At the PBE+U level, CdMnFe4O8 in F-43m shows a volume of 11.9 Å³ per atom.
According to MACE-MPA-0 (machine-learned potential), Ag2InAlSe4 in Ama2 has a volume of 27.2 Å³ per atom.
At the GGA-PBEsol level, Zr3MoN4 in Cmmm (uniaxial strain ε = +0.75% along [010]) shows a volume of 11.3 Å³ per atom.
According to MEAM (force field), Pd5Al3 in Pbam has a volume of 13.5 Å³ per atom.
According to PET-MAD-S 1.6 (machine-learned potential), Y2InGa3N6 in P31m (-1% biaxial strain in the (0001) plane) has a volume of 14.2 Å³ per atom.
In experiments on NiBr2 (R-3m), the volume is 24.21 Å³/atom (diffraction). At the DFT-LDA level, NiBr2 in R-3m (remark: doubtful) shows a volume of 19.9 Å³ per atom.
According to GGA-PBEsol, CoPdGe in P4/nmm has a volume of 13.3 Å³ per atom.
Experimentally, HfRh3 (Pm-3m) at ambient pressure has a volume of 14.96 Å³/atom (diffraction). According to GGA-PBE, HfRh3 in Pm-3m (at 8 GPa) has a volume of 14.8 Å³ per atom.
According to GGA-PBE, Au4SnSb in R3 (under 2 GPa pressure) has a volume of 20.8 Å³ per atom.
According to r2SCAN meta-GGA, V2WCN2 in Pm has a volume of 10.0 Å³ per atom.
At the GGA-PBE level, ZrTa2TiSi4 in Pmm2 shows a volume of 16.2 Å³ per atom.
At the GGA-PBEsol level, CuInGeSe4 in I-4 (biaxially strained by -2% in the (001) plane) shows a volume of 24.4 Å³ per atom.
At the PBE+U level, La4V6O19 in C2 shows a volume of 12.3 Å³ per atom.
According to GFN1-xTB (tight binding), Ga7AlP3As5 in Pm has a volume of 23.1 Å³ per atom.
At the GGA-PBE level, In3Al2As2Sb3 in R3m (biaxially strained by +2% in the (0001) plane) shows a volume of 32.0 Å³ per atom.
According to r2SCAN meta-GGA, ordered Mg0.5Zn0.5O in R-3m (uniaxial strain ε = +3% along [11-20]) has a volume of 9.7 Å³ per atom.
According to GGA-PBEsol, W2MoGe3Si3 in I4mm (+2% biaxial strain in the (001) plane) has a volume of 14.6 Å³ per atom.
At the AM05 level, TlBiSSe in C2/m shows a volume of 28.4 Å³ per atom.
At the GGA-PBE level, NbWO5 in I4mm shows a volume of 18.6 Å³ per atom.
Experimentally, unstrained CuO2 (Fmmm) has a volume of 18.93 Å³/atom (diffraction). According to SevenNet-l3i5 (machine-learned potential), CuO2 in Fd-3m (biaxially strained by -2% in the (001) plane) has a volume of 11.5 Å³ per atom.
According to PET-OMat-S (machine-learned potential), Mg2GeSiN4 in Pc (-0.75% uniaxial strain along [010]) has a volume of 11.4 Å³ per atom.
According to r2SCAN meta-GGA, ordered GeS0.5Se0.5 in P4/mmm has a volume of 21.0 Å³ per atom.
At the GGA-PBEsol level, ZrNbSi2 in Pmmm shows a volume of 16.4 Å³ per atom.
At the GGA-PBEsol level, Cs2AuAsCl6 in P4/mmm shows a volume of 27.6 Å³ per atom.
According to revPBE, InGaAsSb in R3m (biaxially strained by +3.6% in the (0001) plane) has a volume of 33.1 Å³ per atom.
According to CHGNet 0.3.0 (machine-learned potential), NbCd in Pmma (biaxially strained by -0.5% in the (001) plane) has a volume of 19.2 Å³ per atom.
At the MACE-MPA-0 (machine-learned potential) level, Hf2ZrSiO8 in Cmmm shows a volume of 11.6 Å³ per atom.
According to EAM (force field), Ni2Cu3Ag3 in P-6m2 has a volume of 14.9 Å³ per atom.
At the r2SCAN meta-GGA level, TaNbN in Cm (uniaxial strain ε = -0.8% along [100]) shows a volume of 13.3 Å³ per atom.
At the PET-OMat-S (machine-learned potential) level, Sr2Tl2NP in Pmmm (under 0.5 GPa pressure) shows a volume of 28.7 Å³ per atom.
According to GFN1-xTB (tight binding), Si2CGe in P3m1 (-0.5% biaxial strain in the (0001) plane) has a volume of 16.4 Å³ per atom.
According to MACE-MPA-0 (machine-learned potential), MnCuZnAl in P4mm (under 8 GPa pressure) has a volume of 12.5 Å³ per atom.